Formula  Space group  Case  experimental value  Method  Remark  Result
SrMgAgSi2  I-4m2, No. 119  -  -  LDA  -  calculated VBM–CBM gap 0.00 eV
Hf3WC4  Pm-3m, No. 221  -  -  PBEsol  -  volume 11.6 Å3/atom
Rh3Mg2In  P4/mmm  -  -  HSE06  doubtful: it includes the strain energy of another functional's geometry  formation energy from the elements -0.67 eV/atom
Cs4Na2AsP  P-6m2, No. 187  -  -  r²SCAN+D3(BJ)  -  m_e* 0.19 mₑ
TaCo2Al  Fm-3m  -2.25% uniaxial strain along [110], other dimensions held  unstrained TaCo2Al (Fm-3m): ordered moment = 0.75 μB (for Co)  r²SCAN  -  mean density of states in a window of roughly ±0.2 eV centred on E_F 0.204 states/eV per atom; average Fermi velocity 4.913 10⁵ m/s; near-E_F spin polarization 100 %; largest local magnetic moment (spin contribution) 1.153 μ_B; strain energy 8.289 meV per atom; σ_uniaxial (tensile > 0) -9.336 GPa
WPt2  Immm  -2.25% uniaxial strain along [100], other dimensions held  -  r²SCAN  -  average distance from each atom to its closest neighbor 2.707 Å; shortest W–X distance (X in the first shell) 2.709 Å; maximum first-shell W–neighbour separation r_max 2.796 Å
BaRhIrGa2  I-4m2, No. 119  -  -  r²SCAN  -  ρ 9.210 g/cm^3; average distance from each atom to its closest neighbor 2.669 Å; lattice parameter along the a axis 4.420 Å; cell parameter along the c axis 10.55 Å; ⟨d_NN⟩ (Ga site, 4-fold coordination) 2.476 Å
SrN3Br  P2_1/m, No. 11  on the lattice of SrN3Cl  -  HSE06+BSE  -  E_B of the lowest-lying direct exciton 1.814 eV; real part of the complex refractive index at 589 nm with excitonic effects 2.041